RbCuGeF6 in P312 | PET-MAD-S 1.6 (machine-learned potential) (remark: without LO-TO splitting) | maximum zone-center phonon frequency (no LO-TO splitting) 586 1/cm
Sc3Rh2Pt in P4/mmm, #123, -3% biaxial strain in (001), no Poisson relaxation | HSE06 | computed Eg 0.0 eV
UPt4B in P6/mmm | HSEsol | magnetic moment 0.3 Bohr magnetons per atom
Sc4Te3Se in Pm-3m, #221, Imma ordering, 50% unlike pairs | PET-MAD-S 1.6 (machine-learned potential) | K0 71 GPa
Ba2CoB2O6 in R-3m, #166, ε_biax = +3.6% in the (0001) plane | r²SCAN+SOC | computed Eg 0.0 eV
MgNi2Cl6 in C2/m, #12 | r²SCAN+rVV10 | magnetic moment 0.4 Bohr magnetons per atom
MgAu2Ga in Fm-3m, #225, ε_biax = +1.6% in the (001) plane | PBEsol | volume 17 Å^3/atom; vs observed: unstrained MgAu2Ga (P63/mmc): volume = 17.91 Å³/atom (297 K, diffraction)
Ba2MnO3 in P-3m1, #164 | r2SCAN | volume 17 Å^3/atom; vs observed: Ba2MnO3 (Cc): volume = 17.88 Å³/atom (diffraction)
V6PdGa in Pm-3, #200 | TM (remark: doubtful: the cell isn't fully relaxed) | electronic density of states near the Fermi level (within about 0.2 eV) 1.583 states/eV per atom | electron spin polarization in an energy window around EF 10.27 % | maximum local spin moment 0.116 Bohr magnetons
Lu2Br5 in P21/m, #11, uniaxial [010] strain of +3%, laterally clamped | rev-vdW-DF2 (remark: doubtful: the average over energy may be far from the value at the Fermi level itself, and can even change the other way) | electronic density of states near the Fermi level (within about 0.4 eV) 0.373 states/eV per atom
MnB2GeO6 in R-3, #148, moments aligned ferromagnetically | PBEsol+U | magnetic moment 0.5 Bohr magnetons per atom
MgAgZn2Se4 in Ama2, #40 | rev-vdW-DF2 (remark: doubtful: it includes the strain energy of another functional's geometry) | formation energy -0.6 eV/atom
α-nitrogen in Pa-3, #205 | r²SCAN+D3(BJ) (remark: doubtful) | mh* (harmonic average over directions) 7.535 mₑ
Nb2PbO6 in C2/c, #15 | MACE-MPA-0 (machine-learned potential) (remark: without LO-TO splitting) | maximum zone-center phonon frequency (no LO-TO splitting) 819 1/cm
ZnSnO3 (zinc metastannate) in R32, #155 | HSEsol | conduction-band effective mass 0.24 mₑ
Co2Pt2Cu in Imm2, #44 | PET-OMat-S (machine-learned potential) | formation energy 0.0 eV/atom
Cu2TeS in Cmc21, #36 | vdW-DF-cx | electronic density of states near the Fermi level (within about 0.2 eV) 0.239 states/eV per atom
NiAs-type AlAs in P63/mmc, -2% biaxial strain in the (0001) plane | r²SCAN+D3(BJ) | computed Eg 0.0 eV; vs observed: unstrained AlAs (F-43m): band gap = 2.16 eV (approximate)
FeSnPb in Ima2, #46, spins antiparallel between neighbouring (100) planes | HISS | magnetic moment 0.0 Bohr magnetons per atom
Zr4CrN5 in R-3m, #166, +3.6% axial strain in the [0001] direction | PBEsol | lattice constant a 3.153 Å | length of lattice vector c 39.28 Å | crystal density 7.171 g/cm³ | ⟨dNN⟩ 2.226 Å | d_min(N–first shell) 2.122 Å | longest N bond length in the first coordination shell 2.292 Å
TaF3Br in C2/m, #12 | rVV10 | lowest optical phonon frequency at Γ (imaginary shown as negative) 44.97 1/cm
MnS2 in Fmm2 | LDA (VWN) | magnetic moment 0.4 Bohr magnetons per atom
Fe2PdMn6 in C2/m, #12, ε_biax = -0.8% in the (001) plane | PBEsol (remark: not the ground state; doubtful) | volume 11 Å^3/atom
Cr3FeS4 in I-42m, #121 | PBEsol (remark: doubtful) | lowest optical phonon frequency at Γ (imaginary shown as negative) -80.99 1/cm